Compound, Symmetry, Case, Method, Mean atomic volume [Å3/atom], experiment
PtPd2, Cmcm, -4.5% uniaxial strain along [001], PET-OMat-S (machine-learned potential), 15.3, -
TiSnPt2Se8, P2/m, -, r2SCAN+rVV10, 23.0, -
tetragonal ordered In₀.₂₅Al₀.₇₅Sb, P4̄m2, -, PBEsol, 30.6, -
Pb4CdSTe4, R3m, -, HSE06, 31.5, -
rhombohedral YWN₃, R3c, -, SevenNet-0 (machine-learned potential), 12.9, -
Cs2SeN2, R-3m, -, AM05, 30.9, -
rhombohedral La₂MnNiO₆, -, -, HSE06, 11.5, -
orthorhombic BaCaBeSb₂, Cmc2₁, under 1.5 GPa, PBEsol, 27.9, -
tetragonal ordered Ge₀.₇₅Si₀.₂₅, P4̄m2, -, Tersoff (force field), 21.9, -
tetragonal YSc₂In₃, P4/mmm, -, PBEsol, 22.9, -
Ba3STe2, P-3m1, -, LDA, 37.2, -
monoclinic Fr₃Cs₃H₂Cl₄, C2/m, -, PET-MAD-S 1.6 (machine-learned potential), 40.3, -
rhombohedral ordered GeS₀.₂₅Se₀.₂₅Te₀.₅, R3m, -, PET-MAD-S 1.6 (machine-learned potential), 25.1, -
hexagonal W₃Se₂Te₄, P6̄m2, uniaxially strained by -0.8% along [0001], rVV10, 25.3, -
monoclinic ordered Sn₀.₅Ge₀.₅S₀.₅Te₀.₂₅Se₀.₂₅, Pm, -, rev-vdW-DF2, 25.4, -
hexagonal lithium zinc phosphide, P6₃mc, -, PBEsol, 14.7, LiZnP (F-43m): volume = 16.08 Å³/atom (diffraction)
tetragonal SrCr₂C₂, I4/mmm, -1% biaxial strain parallel to (001), r2SCAN, 14.4, -
monoclinic Rb₂InLuS₄, P2/m, -, SevenNet-l3i5 (machine-learned potential), 26.3, -
trigonal Zr₂O, P3̄m1, -, PBEsol, 15.7, -
tetragonal CaCo₂SiGa, I4mm, -, r2SCAN+rVV10, 15.4, -
monoclinic SrIrCd₂, Cm, -, r2SCAN, 25.6, -
NbO2F, Cc, -, rVV10, 14.6, -
Ti2VMoSi4, Pmm2, -, PET-OMat-S (machine-learned potential), 14.5, -
ZrTiNbN3, I4mm, -, r2SCAN, 10.9, -
triclinic calcium pyroantimonate, P1̄, -, r2SCAN+rVV10, 14.7, Ca2Sb2O7 (Fd-3m): volume = 12.27 Å³/atom (diffraction)
tetragonal PdNi₂Al, P4/mmm, -, r2SCAN+rVV10, 12.1, -
tetragonal CsKSe, P4/nmm, -, r2SCAN, 40.1, -
Pt8NiPd, P4/m, -1.6% biaxial strain in the (001) plane, r2SCAN, 14.7, -
cubic ordered Mg₀.₇₅Cd₀.₂₅S, P4̄3m, -, PET-MAD-S 1.6 (machine-learned potential), 23.3, -
orthorhombic Ag₂SiTe₃, Imm2, -, r2SCAN, 30.5, -
monoclinic Cu₂ZnSnSeTe₃, Cm, -, PET-OMat-S (machine-learned potential), 28.0, -
Hf2PdSb3, P-4m2, -, PBEsol, 21.5, -